DFT results

With r2SCAN meta-GGA, we obtain for a neutral Ti-on-Si antisite (next to 4 Mo, 2 Si and 4 Ti) in Ti2Mo4Si5 (C2/c) (44-atom cell, from the pure elements) an E_f of 1.80 eV.
With DFT (PBEsol), we obtain for cubic Sc₄C₃ (I-43d, #220) a K0 of 124 GPa. When it is measured, the bulk modulus is 157 GPa.
Calculations on cubic RbBaHgBi (F-43m, #216) with r2SCAN meta-GGA yield a lattice parameter along the a axis of 8.550 Å.
Calculations on the (11-20) surface of Y2LuScO6 (P-6m2) (7.2 Å film) with HSE06 hybrid DFT yield an average nearest-neighbour interatomic distance of 2.081 Å, a z_max − z_min of the slab's atomic positions of 5.626 Å and a separation of the closest pair of atoms of 1.932 Å.
With HISS+SOC, we obtain for tetragonal BaAu₂InBi (I-4m2, #119) a computed band gap of 0.00 eV.
With r2SCAN meta-GGA, we obtain for a neutral As vacancy (V_As) (6-fold site) in orthorhombic BaSrZnAs₂ (Cmc2₁, #36) (30-atom cell) a mean outward displacement of first-shell atoms from the defect site of -0.065 Å and a greatest distance moved by any host atom of 0.230 Å.
Calculations on monoclinic MnSnS₄ (P2/m, #10) with rVV10 yield a lattice parameter along the a axis of 5.511 Å, a lattice constant b of 3.587 Å, a cell parameter along the c axis of 6.281 Å, a ρ of 4.037 g/cm^3, an average nearest-neighbour interatomic distance of 2.428 Å and a lattice angle β of the conventional cell of 90.44 degrees.
Calculations on tetragonal LaOAt (P4/nmm, #129) with mTASK yield an electron effective mass m* of 1.04 m₀.
With r2SCAN meta-GGA, we obtain for a tetragonal BaTiNiAs₂(100) slab (I-4m2, #119) (12.0 Å film) an average nearest-neighbour interatomic distance of 2.601 Å, a z_max − z_min of the slab's atomic positions of 10.30 Å and a separation of the closest pair of atoms of 2.324 Å.
Calculations on Sb replacing S (Sb_S) (next to 1 Hf and 2 Ti) in monoclinic HfTi₂SnS₈ (C2/m, #12) (1 in 32) with DFT (PBEsol) yield a D(E) averaged from about 0.4 eV below to about 0.4 eV above EF of 0.318 states/eV per atom.
With AM05, we obtain for SrMgP2O7 (C2) an electron effective mass m* of 0.47 m₀.
Calculations on Sc replacing Ta (Sc_Ta) in cubic TaCo₂Cu (Fm-3m, #225) (1 in 8) with r²SCAN-L (remark: doubtful: it includes the strain energy of another functional's geometry) yield an energy of substitution of 0.24 eV.
With OFR2, we obtain for cubic MgRh₄Se₈ (F-43m, #216) (remark: doubtful: it includes the strain energy of another functional's geometry) a ΔHf of -0.52 eV per atom.
With DFT (PBEsol), we obtain for tetragonal IrPdZnSn (I-4m2, #119) a c13 of 173.1 GPa, a c33 of 231.2 GPa, a c44 of 65.91 GPa, an isotropic Poisson ratio (VRH) of 0.381, a longitudinal wave velocity of the polycrystalline aggregate of 4.370 km/s and a transverse acoustic velocity vT in polycrystalline form of 1.914 km/s.
With DFT (PBEsol), we obtain for Ni6BSn2 (Fm-3m) a lowest zone-centre optic mode frequency (negative when imaginary) of 96.35 1/cm.
Calculations on an orthorhombic SrGaP(110) slab (Pnma, #62) (7.7 Å film) with DFT (PBEsol) yield a work function φ of 3.13 eV.
Calculations on Ti substituting for Mn in MoMnFeAl (P4mm) (1 in 8) with DFT (PBEsol) yield an energy of substitution of 0.94 eV.
With DFT (PBEsol), we obtain for SnGePt2O8 (Immm) a largest normal-mode wavenumber at the simulation cell's Brillouin-zone center of 783.9 1/cm.
Calculations on monoclinic MnAu₆Ag₂ (C2/m, #12) with DFT (PBEsol) (remark: without LO-TO splitting) yield a highest optical phonon frequency at Γ of 167 1/cm.
With r²SCAN+SOC, we obtain for the (11-20) surface of Hf3RhS6 (R-3) (6.1 Å film) a computed band gap of 0.00 eV.
With vdW-DF-cx, we obtain for tetragonal HfTi₂In (P4/mmm, #123) a D(E) averaged from about 0.4 eV below to about 0.4 eV above EF of 1.196 states/eV per atom.
Calculations on Ge substituting for Fe in Fe2O3 (R-3c) (1 in 16) with mBEEF yield a spin polarization around the Fermi energy of -96.30 %, a net spin magnetisation per cell of 70 μ_B and a largest on-site spin moment of 4.154 μ_B.
With r2SCAN meta-GGA, we obtain for Hg6Cd2SeS3Te4 (Pm) an alloy formation enthalpy from the R3m parent compounds Hg₃CdSe₂Te₂ and Hg₃CdS₂Te₂ of -2.681 meV per atom.
With PET-OMat-S (machine-learned potential), we obtain for rhombohedral RhCo₅Ni (R3m, #160) a ΔHf of 0.06 eV per atom.